Simulation summary

According to perturbation theory (r²SCAN), Hg2SiTe4 [I-4] (temperature: 600, bands: hse06, carriers: electrons, doping: 19) has an ε∞ used in AMSET of 11.4.

At the r²SCAN level, CrRu5B12 [P-62m] (spin-orbit: if heavy) shows an Allen–Dynes logarithmic average frequency of 34.7 meV and an electron–phonon coupling constant times mean square phonon energy (r2SCAN, including any spin–orbit correction) of 431 meV².

At the AMSET without the carriers' screening of phonons (r²SCAN's bands fitted to HSE06's, with spin-orbit coupling) level, Ag3Cu8AuO6 [C2/m] shows a POP share of the total electron scattering rate at 600 K (pure crystal) of 86 %, an n-type power factor anisotropy at 600 K (AMSET, best-axis peak over worst-axis value at the same doping) of 2.6, an n-type PF_max at 600 K (AMSET, best axis) of 10.0 μW/(cm K²), an electron conductivity σn at 600 K (10¹⁹ electrons/cm³, AMSET) of 12 S/cm and an electron drift mobility μ computed using AMSET at a carrier density of 10¹⁹ cm⁻³ and 600 K of 7 cm²/Vs.

At the r²SCAN+rVV10 level, Tl2CdSiTe4 [I-42m] shows a computed band-gap energy of 0.9 eV.

According to r²SCAN, CaMg5Ta2O2N6 [P4bm] has an ε∞ of 6.85, a frequency of the softest optical mode at the Brillouin-zone center of 98 cm^-1, a highest Γ-point phonon frequency including LO–TO splitting of 788 cm^-1 and an average frequency of the IR-active modes of 220 cm^-1.

According to TASK, Be2PH [R-3m] has a computed difference between the minimum direct gap and the fundamental gap with the TASK functional of 0.85 eV.

At the r²SCAN+U level, Cu3HfTa3O11 [Cc] shows an average volume per atom of 12 A^3/atom.

According to r²SCAN, ordered Hf0.5Ti0.5O2 [P21] has a G-modulus of 106 GPa and a Young modulus of 271 GPa.

At the anisotropic Eliashberg theory in r²SCAN level, CrRu3B8 [Pmm2] (spin-orbit: if heavy) shows an anisotropic Eliashberg Tc with the r2SCAN functional (incl. SOC correction, if any) of 0.0 K.

At the r²SCAN level, NaMgPd3Hg4 [P6/mmm] shows a density ρ of 9.93 g/cm^3, an energy above the lowest-energy combination of other phases of 98 meV per atom, an energy of cohesion of 2.16 eV per atom and a total density of states (TDOS) at EF of 0.37 per eV per atom.

According to r²SCAN, ordered ZnAs0.5P0.5 [Pca21] has a G-modulus of 49 GPa and a Young modulus of 123 GPa.

At the r²SCAN+rVV10 level, molybdenum ditelluride (MoTe2) [R-3m] (temperature: 300) shows a c-axis phonon thermal conductivity κph at T = 300 K (Boltzmann transport equation, r²SCAN meta-GGA) of 1.20 W m⁻¹ K⁻¹. Measurements on MoTe2 (P63/mmc) find a thermal conductivity of 2.5 W/(m K) (single crystal, along c, 300 K, TDTR).

At the r²SCAN level, GeSi2O6 [C2] shows a G-modulus of 38 GPa and a Young modulus of 86 GPa.

At the r²SCAN+rVV10 level, K2Sr6Cd7Ge39 [R3] shows a density ρ of 5.42 g/cm^3, an energy above the lowest-energy combination of other phases of 69 meV per atom and an energy of cohesion of 3.52 eV per atom.

At the r²SCAN level, Si2OS3 [P-31m] shows an average volume per atom of 22 A^3/atom.

At the r²SCAN level, Nb4MoGaAl2 [Fmmm] shows a density ρ of 7.36 g/cm^3, an energy above the lowest-energy combination of other phases of 54 meV per atom, an energy of cohesion of 5.48 eV per atom and a total density of states (TDOS) at EF of 0.63 per eV per atom.